First-principles data

compound	symmetry	case	measured	method	remark	result
F2 Fe1	P42/mnm	-	ordered moment 4.05 μB (for Fe, at a low temperature)	LDA	not the ground state	density of states within about 0.2 eV of the Fermi level 0.562 states/eV per atom; spin polarisation near the Fermi level -100 %; largest spin moment on one atom 3.792 μB
Ba2CoMoO6	Fm-3m	-	ordered moment 2 μB (for Co, 4 K, neutron diffraction)	PBEsol+U	-	density of states within about 0.2 eV of the Fermi level 0.457 states/eV per atom; spin polarisation near the Fermi level -100 %; largest spin moment on one atom 2.721 μB
rock-salt TiC	Fm-3m	P = 8 GPa	-	LDA	-	density of states within about 0.2 eV of the Fermi level 0.143 states/eV per atom
In1 Ni2	P63/mmc	lattice fixed to that of Cu2In	-	PBE	doubtful	density of states within about 0.2 eV of the Fermi level 0.786 states/eV per atom
As2 Cl2 Pt1 Zr1	P2/m	P = 6 GPa	-	r2SCAN+D3(BJ)	-	density of states within about 0.2 eV of the Fermi level 0.315 states/eV per atom
Cr1 Mn1 O4	Cmmm	P = 15 GPa	-	PBEsol	-	density of states within about 0.2 eV of the Fermi level 0.374 states/eV per atom; spin polarisation near the Fermi level -64.24 %; largest spin moment on one atom 2.314 μB
Al2 O6 Ti1 Y1	P4/mmm	P = 20 GPa	-	LDA	-	density of states within about 0.2 eV of the Fermi level 0.301 states/eV per atom; spin polarisation near the Fermi level 87.67 %; largest spin moment on one atom 0.809 μB
Au1 Se1	P63mc	-	-	PBE+D3(BJ)	-	density of states within about 0.2 eV of the Fermi level 0.716 states/eV per atom; energy relative to the C2/m (form 1) structure 234.4 meV/atom
1T-CrSe2	-	+3% (0001) biaxial strain	-	rev-vdW-DF2	-	density of states within about 0.2 eV of the Fermi level 0.605 states/eV per atom; mean Fermi velocity 3.774 10⁵ m/s; spin polarisation near the Fermi level 65.42 %; largest spin moment on one atom 2.553 μB; energy relative to the unstrained cell 12.90 meV/atom; mean in-plane stress, positive in tension 3.360 GPa
Ge1 O4 W1	Cmmm	-	-	PBEsol	-	density of states within about 0.2 eV of the Fermi level 0.285 states/eV per atom
rock-salt ScN	Fm-3m	-2.4% uniaxial strain along [110]	-	PBE	-	density of states within about 0.2 eV of the Fermi level 0.027 states/eV per atom
Ni1 Si4 Ti1 Zr2	Pm	-	-	PW91	-	density of states within about 0.2 eV of the Fermi level 0.507 states/eV per atom
N2 Nb1 Ti1	I41/amd	-	-	PBEsol	-	density of states within about 0.2 eV of the Fermi level 0.451 states/eV per atom; energy relative to the C2/m structure 4.12 meV/atom
C3 Nb1 Ta2	Amm2	-	-	PBE	-	density of states within about 0.2 eV of the Fermi level 0.792 states/eV per atom
Ge1 Si5 W3	Cm	+3.6% (001) biaxial strain	-	PBE+SOC	-	density of states within about 0.2 eV of the Fermi level 0.190 states/eV per atom
Au3 Cu2 Pd2 Si3	P2/m	uniaxially strained by -1.6% along [010]	-	PBEsol	-	density of states within about 0.2 eV of the Fermi level 0.301 states/eV per atom; energy relative to the unstrained cell 0.979 meV/atom; uniaxial stress, positive in tension -1.406 GPa